carbon [#166], ε_biax = -3% in the (0001) plane / DFT-LDA / volume: 8.3 Å³ per atom; vs lab value: unstrained C (Fd-3m): volume = 5.67 Å³/atom (303 K, diffraction)